Computed values

orthorhombic Ni₃V₂O₈ in Cmce by r2SCANh → magnetization M 0.2 μB/atom
CaFe4Sb12 in Im-3 by RPBE → magnetization M 0.1 μB/atom
tetragonal Na₂Ti₂Sb₂O in I4/mmm by r2SCANh (remark: in its own antiferromagnetic order) → magnetization M 0.0 μB/atom
schafarzikite (FeSb₂O₄) by vdW-DF2 (remark: in its own antiferromagnetic order) → magnetization M 0.0 μB/atom
cementite (Fe3C) in Pnma by AM05 → magnetization M 1.2 μB/atom; vs lab value: saturation moment per atom = 1.2 μB (cementite, 291 K, average per Fe atom at 18 C)
Yb2Ti2O7 in Fd-3m by GGA-PBEsol → magnetization M 0.2 μB/atom
FeGe(OH)6 in P1 by B3LYP → magnetization M 0.1 μB/atom
green phase BaTm₂CuO₅ by BLYP (remark: in its own antiferromagnetic order; 4f moments left out) → magnetization M 0.0 μB/atom
C40 TaSi₂ in P6₄22 by vdW-DF2 → magnetization M 0.0 μB/atom
LaV2Al20 in Fd-3m by revPBE+D3 → magnetization M 0.0 μB/atom
calcite-type MnCO₃ by PBE0 (remark: in its own antiferromagnetic order) → magnetization M 0.0 μB/atom
C40 NbSi2 in P6222 by r2SCAN+rVV10 → magnetization M 0.0 μB/atom
CuSiO₃·H₂O dioptase by RPBE (remark: in its own antiferromagnetic order) → magnetization M 0.0 μB/atom
MnAl₂O₄ spinel by SCAN (remark: in its own antiferromagnetic order) → magnetization M 0.0 μB/atom
EuCd2P2 in P-3m1 by vdW-DF2 → magnetization M 1.4 μB/atom; vs lab value: saturation moment per atom = 1.38 μB (trigonal CaAl2Si2-type, 1.8 K, magnetometry)
monoclinic NaVSi₂O₆ in C2/c by PBE+U (remark: in its own antiferromagnetic order) → magnetization M 0.0 μB/atom